* SiGe7 [Pmm2], +0.5% biaxial strain in the (001) plane: PBE theoretical band-gap energy 0.00 eV
* rutile GeO2 [P42/mnm], +1% biaxial strain in the (001) plane: r2SCAN theoretical band-gap energy 2.38 eV; vs experiment: unstrained GeO2 (rutile, P42/mnm): band gap = 4.68 eV
* cubic caesium antimonide, -2.4% [110] uniaxial strain: HSE06@PBE theoretical smallest direct gap 1.781 eV; vs experiment: unstrained Cs3Sb (alloy, Fd-3m): band gap = 1.6 eV (300 K)
* ZnSn₂O₃ [P4/nmm], at 1 GPa: r2SCAN+D3(BJ) volumetric change -2.264 %
* omega-phase niobium metal: SCAN N(E) within ~0.2 eV of EF 0.934 states/eV per atom, mean Fermi velocity ⟨vF⟩ 4.818 10⁵ m/s
* TiSiO4 [P2]: PBEsol (remark: without LO-TO splitting) highest Γ-point phonon frequency 1119 cm⁻¹
* Al₄ZnCdO₈ [F-43m], +1.5% [110] uniaxial strain: PBE strain energy 1.449 meV/atom, axial stress under uniaxial loading (tensile positive) 3.159 GPa
* Zr₃HfO₈ [Pmm2], (001)-plane biaxial strain: +3%: PBE maximum first-shell Zr–neighbour separation r_max 2.112 angstrom, εzz (z normal to the (001) plane) -1.032 %
* W₂Ni [Fm-3m]: WC N(E) within ~0.2 eV of EF 1.274 states/eV per atom, mean Fermi velocity ⟨vF⟩ 3.526 10⁵ m/s
* 2H-chromium diselenide, (0001)-plane biaxial strain: +1%: LDA cell volume per atom 18.2 Å³ per atom
* Hg₄SSe₃ [P3m1], (0001)-plane biaxial strain: +1.2%: Stillinger-Weber (force field) cell volume per atom 27.7 Å³ per atom
* TiReS2Se2 [P-6m2]: PBE+D3(BJ) N(E) within ~0.2 eV of EF 0.684 states/eV per atom, DOS spin polarization near EF 50.98 %, largest single-site spin moment (m_max) 0.351 μB
* Pt₄YLaSi₄ [Cmmm]: PET-OMAD-S (machine-learned potential) min. optical phonon freq. at Γ (imag. as negative) 49.61 cm⁻¹
* ZnIn2SnO6 [P-6m2]: PBEsol (remark: doubtful: it includes the strain energy of another functional's geometry) formation energy -1.44 eV/atom
* TiZrSiGe [Pmm2]: PET-MAD-S 1.6 (machine-learned potential) cell volume per atom 17.1 Å³ per atom
* NbTiSi₄ [F222], (100)-plane biaxial strain: +1%: PBEsol maximum first-shell Nb–neighbour separation r_max 2.819 angstrom, εzz (z normal to the (100) plane) -0.348 %